Calculated properties

SCAN+rVV10 predicts that the rhombohedral NaDySe$_{2}$(11$\bar{2}$0) surface (R$\bar{3}$m) (t$_{film}$ = 4.1 Å) has an electron affinity of 5.02 eV.
SevenNet-l3i5 (machine-learned potential) gives monoclinic Ba$_{2}$Au$_{6}$Tl$_{3}$In$_{3}$ (Pm) a formation energy of -0.41 eV per atom.
r2SCAN+D3(BJ) gives trigonal La$_{2}$GeI$_{2}$ (P$\bar{3}$m1) a lattice constant a of 4.478 Å, a lattice constant c of 10.90 Å, a density of 5.301 g/cm³, a mean distance to the nearest neighbour of 3.170 Å and a mean spacing of the layers of 10.90 Å. In the lab, it shows a = 4.451, c = 10.868 Å (diffraction).
r2SCAN+D3(BJ) predicts that Nb substituting for Ta in TaIr5Al4 (P4/mmm) (1 in 4) has a density of states within about 0.4 eV of the Fermi level of 0.187 states/eV per atom.
DFT-r2SCAN gives germanium at the gallium position (12-fold site) in orthorhombic La$_{3}$Ga$_{3}$Al$_{8}$ (Immm) (sublattice concentration 1/9) a lattice constant a of 4.475 Å, a lattice constant b of 10.22 Å, a lattice constant c of 12.89 Å, a mean distance from the doped site to its 12 nearest neighbours of 3.125 Å and a change in volume per atom of 0.094 %.
rVV10 predicts that the (0001) surface of Li2ZnSi (P63/mmc) (8.1 Å film) has a calculated band gap of 0.00 eV.
rVV10 predicts that a two-dimensional crystal of monoclinic Al$_{3}$B$_{5}$N$_{5}$P$_{3}$ (Cm) (layer count 1) has a mean electron effective mass of 0.69 electron masses.
optPBE-vdW predicts that orthorhombic TiCoSn (Pnma) has a density of states within about 0.4 eV of the Fermi level of 0.606 states/eV per atom.